| Compound | Symmetry | System | Theory | Remark | Result | observed |
|---|---|---|---|---|---|---|
| hexagonal Hf4AlN3 | P63/mmc | - | PET-OMat-S (machine-learned potential) | - | shear modulus (Hill average) 117.2 GPa; Young's modulus (Hill average) 291.4 GPa; elastic constant C11 344.5 GPa; elastic constant C12 110.9 GPa; elastic constant C13 119.0 GPa; elastic constant C33 312.1 GPa | - |
| Ba3Sc2S6 | I4/mmm | - | PET-OMAD-S (machine-learned potential) | - | shear modulus (Hill average) 23.85 GPa; Young's modulus (Hill average) 61.91 GPa; elastic constant C11 89.79 GPa; elastic constant C12 44.20 GPa; elastic constant C13 27.77 GPa; elastic constant C33 83.03 GPa | - |
| fluorite-type SnO2 | Fm-3m | - | GGA-PBEsol | - | shear modulus (Hill average) 63.06 GPa; Young's modulus (Hill average) 171.9 GPa; elastic constant C11 507.5 GPa; elastic constant C12 59.17 GPa; elastic constant C44 16.67 GPa | SnO2 (P42/mnm): shear modulus 101.7 GPa, Young's modulus 263 GPa (298 K) |
| cubic RbCdF3 | Pm-3m | - | SevenNet-0 (machine-learned potential) | - | shear modulus (Hill average) 22.15 GPa; Young's modulus (Hill average) 58.47 GPa; elastic constant C11 98.91 GPa; elastic constant C12 31.60 GPa; elastic constant C44 16.64 GPa; highest zone-centre vibration of the computed cell 453.0 cm⁻¹ | shear modulus 25.7 GPa (cubic perovskite, 298 K, Hill average of single-crystal elastic constants, ultrasonic pulse), C11 109.6 GPa, C12 37.3 GPa, C44 20.4 GPa |
| Hf2GeSiO8 | I-4 | - | SevenNet-l3i5+D3(BJ) (machine-learned potential) | - | shear modulus (Hill average) 93.30 GPa; Young's modulus (Hill average) 247.2 GPa; elastic constant C11 391.9 GPa; elastic constant C12 189.3 GPa; elastic constant C13 156.4 GPa; elastic constant C33 341.6 GPa | - |
| SnSi2Ge3 | I-4m2 | - | GGA-PBE | - | shear modulus (Hill average) 45.65 GPa; Young's modulus (Hill average) 110.0 GPa; elastic constant C11 130.2 GPa; elastic constant C12 16.91 GPa; elastic constant C13 39.11 GPa | - |
| hexagonal NaSnP | P63mc | - | GGA-PBEsol | - | shear modulus (Hill average) 20.66 GPa; Young's modulus (Hill average) 51.51 GPa; elastic constant C11 83.54 GPa; elastic constant C12 20.45 GPa; elastic constant C13 16.42 GPa | - |
| orthorhombic Nb3HfO8 | Imm2 | - | MACE-MPA-0 (machine-learned potential) | - | shear modulus (Hill average) 76.97 GPa; Young's modulus (Hill average) 206.1 GPa; highest zone-centre vibration of the computed cell 681.7 cm⁻¹; energy relative to the Cmmm order -10.62 meV/atom; Poisson's ratio (Hill average) 0.339; longitudinal speed of sound in a polycrystal 6.959 km/s | - |
| orthorhombic Pb2TiZrO6 | Amm2 | - | MACE-MPA-0 (machine-learned potential) | doubtful: it relaxed to a cell whose proportions differ from the given one's by over 8% | shear modulus (Hill average) 25.23 GPa; Young's modulus (Hill average) 67.01 GPa; Poisson's ratio (Hill average) 0.328; longitudinal speed of sound in a polycrystal 3.689 km/s; transverse speed of sound in a polycrystal 1.866 km/s; elastic Debye temperature 253.2 K | PbZr0.5Ti0.5O3 (alloy): shear modulus 30 GPa (ceramic, sample possibly porous) |
| tetragonal ordered GeSe0.5Te0.5 | P4/mmm | - | PET-MAD-S 1.6 (machine-learned potential) | - | shear modulus (Hill average) 37.30 GPa; Young's modulus (Hill average) 91.50 GPa; elastic constant C11 102.7 GPa; elastic constant C12 55.29 GPa; elastic constant C13 9.19 GPa; elastic constant C33 149.2 GPa | - |
| GaP | F-43m | on the lattice of GaAs | PET-OMat-S+D3(BJ) (machine-learned potential) | - | shear modulus (Hill average) 44.25 GPa; Young's modulus (Hill average) 98.64 GPa; elastic constant C11 87.79 GPa; elastic constant C12 20.09 GPa; elastic constant C44 52.94 GPa; Poisson's ratio (Hill average) 0.115 | unstrained GaP (F-43m): shear modulus 55.3 GPa (isotropic average of measured elastic constants), Young's modulus 140 GPa, C12 62.53 GPa (single crystal, 300 K), C44 71.43 GPa, Poisson's ratio 0.31 (single crystal); unstrained GaP (cubic, F-43m): C11 140.5 GPa |
| trigonal ordered Ga0.5Al0.5P | P3m1 | on the lattice of GaAlAs2 | PET-MAD-S 1.6 (machine-learned potential) | - | shear modulus (Hill average) 44.54 GPa; Young's modulus (Hill average) 103.3 GPa; elastic constant C11 115.9 GPa; elastic constant C12 25.35 GPa; elastic constant C13 11.30 GPa; elastic constant C33 127.9 GPa | - |
| rhombohedral CaZnO2 | R3m | - | SevenNet-l3i5 (machine-learned potential) | - | shear modulus (Hill average) 20.03 GPa; Young's modulus (Hill average) 55.91 GPa; elastic constant C11 128.7 GPa; elastic constant C12 71.63 GPa; elastic constant C13 60.85 GPa; elastic constant C33 162.1 GPa | - |
| monoclinic ordered Ba0.5Ca0.5Al4 | C2/m | - | PET-OMAD-S (machine-learned potential) | doubtful | shear modulus (Hill average) 14.30 GPa; Young's modulus (Hill average) 39.32 GPa; Poisson's ratio (Hill average) 0.375; longitudinal speed of sound in a polycrystal 4.891 km/s; transverse speed of sound in a polycrystal 2.188 km/s; elastic Debye temperature 262.8 K | - |
| CrTaO2S2 | Cmmm | - | MACE-MPA-0 (machine-learned potential) | - | shear modulus (Hill average) 65.72 GPa; Young's modulus (Hill average) 164.1 GPa | - |
| hexagonal Sc2GaAlO6 | P-6m2 | - | SevenNet-l3i5 (machine-learned potential) | - | shear modulus (Hill average) 85.61 GPa; Young's modulus (Hill average) 222.7 GPa; elastic constant C11 287.5 GPa; elastic constant C12 143.6 GPa; elastic constant C13 136.7 GPa; elastic constant C33 267.2 GPa | - |
| rhombohedral Cs4HgCdTe2 | R-3m | - | PET-OMAD-S (machine-learned potential) | - | shear modulus (Hill average) 7.97 GPa; Young's modulus (Hill average) 19.96 GPa; elastic constant C11 26.90 GPa; elastic constant C12 8.00 GPa; elastic constant C13 5.43 GPa; elastic constant C33 29.57 GPa | - |
| SnSi3C4 | P3m1 | - | GGA-PBEsol | - | shear modulus (Hill average) 144.9 GPa; Young's modulus (Hill average) 347.7 GPa; elastic constant C11 402.4 GPa; elastic constant C12 102.9 GPa; elastic constant C13 64.02 GPa | - |
| rhombohedral TiNb4C2N3 | R3m | - | PET-MAD-S 1.6 (machine-learned potential) | - | shear modulus (Hill average) 108.2 GPa; Young's modulus (Hill average) 283.2 GPa; elastic constant C11 377.0 GPa; elastic constant C12 152.0 GPa; elastic constant C13 202.3 GPa; elastic constant C33 353.6 GPa | - |
| orthorhombic Sr2BiNbO6 | Amm2 | - | SevenNet-0 (machine-learned potential) | - | shear modulus (Hill average) 10.50 GPa; Young's modulus (Hill average) 28.90 GPa; Poisson's ratio (Hill average) 0.376; longitudinal speed of sound in a polycrystal 3.674 km/s; transverse speed of sound in a polycrystal 1.639 km/s; elastic Debye temperature 190.0 K | - |
| monoclinic W3MoGe2Si6 | C2/m | - | PET-OMat-S (machine-learned potential) | - | shear modulus (Hill average) 148.7 GPa; Young's modulus (Hill average) 357.6 GPa; Poisson's ratio (Hill average) 0.202; longitudinal speed of sound in a polycrystal 6.492 km/s; transverse speed of sound in a polycrystal 3.967 km/s; elastic Debye temperature 540.1 K | - |
| cubic K2AgCoF6 | Fm-3m | - | MACE-MPA-0 (machine-learned potential) | - | shear modulus (Hill average) 12.51 GPa; Young's modulus (Hill average) 33.50 GPa; elastic constant C11 51.45 GPa; elastic constant C12 26.18 GPa; elastic constant C44 12.43 GPa; Poisson's ratio (Hill average) 0.339 | - |
| monoclinic In2GaAlSb4 | Cm | - | PET-MAD-S 1.6+D3(BJ) (machine-learned potential) | - | shear modulus (Hill average) 23.70 GPa; Young's modulus (Hill average) 60.88 GPa; Poisson's ratio (Hill average) 0.285; Vickers hardness (empirical estimate) 3.578 GPa; longitudinal speed of sound in a polycrystal 3.828 km/s; transverse speed of sound in a polycrystal 2.100 km/s | - |
| tetragonal PbSnSTe | P4/mmm | - | optB88-vdW | - | shear modulus (Hill average) 26.05 GPa; Young's modulus (Hill average) 64.96 GPa; elastic constant C11 75.81 GPa; elastic constant C12 41.93 GPa; elastic constant C13 9.12 GPa; elastic constant C33 113.4 GPa | - |
| zinc-blende GaAs | F-43m | - | PET-OMat-S (machine-learned potential) | - | shear modulus (Hill average) 38.15 GPa; Young's modulus (Hill average) 94.18 GPa; elastic constant C11 95.06 GPa; elastic constant C12 41.02 GPa; elastic constant C44 48.09 GPa; Poisson's ratio (Hill average) 0.234 | shear modulus 46.6 GPa, Young's modulus 119 GPa (single crystal), C11 118.77 GPa (β-ZnS type, single crystal, 298 K), C12 53.8 GPa (cubic, single crystal), C44 59.4 GPa (zinc blende, 300 K), Poisson's ratio 0.29 (sphalerite) |
| hexagonal diamond Si | P63/mmc | - | r²SCAN | - | shear modulus (Hill average) 67.70 GPa; Young's modulus (Hill average) 164.7 GPa; energy relative to the diamond structure 12.74 meV/atom; Poisson's ratio (Hill average) 0.217; Vickers hardness (empirical estimate) 10.22 GPa | Si (Fd-3m): shear modulus 66.5 GPa, Poisson's ratio 0.22 (polycrystal, polysilicon), microindentation hardness 1150 kgf/mm², or 11.28 GPa; Si (phase not stated): Young's modulus 165 GPa (melt-infiltrated phase in SiC/SiC composite matrix, nanoindentation) |
| orthorhombic MnZnO2 | Pmc21 | - | rigid-ion Morse (force field) | - | shear modulus (Hill average) 25.80 GPa; Young's modulus (Hill average) 71.96 GPa | - |
| orthorhombic Ta3Si5 | Pmmm | - | PET-OMat-S (machine-learned potential) | - | shear modulus (Hill average) 94.46 GPa; Young's modulus (Hill average) 238.0 GPa; Poisson's ratio (Hill average) 0.260; longitudinal speed of sound in a polycrystal 5.636 km/s; transverse speed of sound in a polycrystal 3.210 km/s; elastic Debye temperature 426.3 K | - |
| trigonal In5ScN6 | P31m | on the lattice of In5AlN6 | GFN1-xTB (tight binding) | - | shear modulus (Hill average) 27.57 GPa; Young's modulus (Hill average) 70.11 GPa; elastic constant C11 98.48 GPa; elastic constant C12 36.66 GPa; elastic constant C13 22.37 GPa; elastic constant C33 101.5 GPa | - |
| trigonal Al3P2As | P3m1 | on the lattice of Ga3P2As | MACE-MPA-0 (machine-learned potential) | - | shear modulus (Hill average) 41.37 GPa; Young's modulus (Hill average) 107.3 GPa; elastic constant C11 152.9 GPa; elastic constant C12 60.53 GPa; elastic constant C13 50.89 GPa; elastic constant C33 163.9 GPa | - |
| Cs3SbAsCl9 | P3m1 | - | PET-OMat-S (machine-learned potential) | - | shear modulus (Hill average) 5.36 GPa; Young's modulus (Hill average) 13.60 GPa; elastic constant C11 16.34 GPa; elastic constant C12 5.88 GPa; elastic constant C13 6.15 GPa; elastic constant C33 18.90 GPa | - |
| Ba2YCu5S6 | C2/m | - | MACE-MPA-0 (machine-learned potential) | - | shear modulus (Hill average) 28.88 GPa; Young's modulus (Hill average) 72.86 GPa | - |